Calculated properties

DFT (r2SCAN) run on Sr2RuNbO6 (P4/mmm), at 1.5 GPa (remark: doubtful) finished: V/N = 13 Å³/atom
DFT (PBE) run on GeO2 (No. 15) finished: V/N = 17 Å³/atom; vs measured: GeO2 (P42/mnm): volume 9.21 Å³/atom (diffraction)
PET-MAD-S 1.6 (machine-learned potential) run on AlBN2 (No. 156), uniaxially strained by -2% along [11-20] finished: V/N = 8 Å³/atom
DFT (PBEsol) run on PbHgSeTe (R3m) finished: V/N = 37 Å³/atom
DFT (PBE) run on Zn7S4Se3 (R3m) finished: V/N = 22 Å³/atom
DFT (PBEsol) run on Ag3Ni2In (No. 187), -1% (0001) biaxial strain finished: V/N = 15 Å³/atom
DFT (PBE) run on Cu2CdSnO4 (No. 12), -1.5% (001) biaxial strain finished: V/N = 14 Å³/atom
DFT (r2SCAN) run on L12 TiRh3 finished: V/N = 14 Å³/atom; vs measured: volume 13.96 Å³/atom (diffraction)
PET-OMAD-S (machine-learned potential) run on Ag9In5 (P3m1) finished: V/N = 19 Å³/atom
PET-OMat-S (machine-learned potential) run on HfTaGeO6 (Imm2) finished: V/N = 10 Å³/atom
DFT (PBEsol) run on γ-Ba4Ta2O9 (No. 176), +1.2% (0001) biaxial strain finished: V/N = 18 Å³/atom; vs measured: unstrained Ba4Ta2O9 (P63/m): volume 17.83 Å³/atom (diffraction)
PET-OMAD-S (machine-learned potential) run on HfNb3N4 (No. 187) finished: V/N = 11 Å³/atom
DFT (PBE) run on Y4FePb12 (Im-3m) finished: V/N = 29 Å³/atom
PBE+U run on In2Al2V2O9 (No. 55) finished: V/N = 12 Å³/atom
SevenNet-0 (machine-learned potential) run on SrZn2As2 (No. 164) finished: V/N = 23 Å³/atom
PET-OMat-S (machine-learned potential) run on CeNi4Cd (F-43m), +1.5% uniaxial strain along [001] finished: V/N = 15 Å³/atom; vs measured: unstrained CeNi4Cd (F-43m): volume 14.72 Å³/atom (diffraction)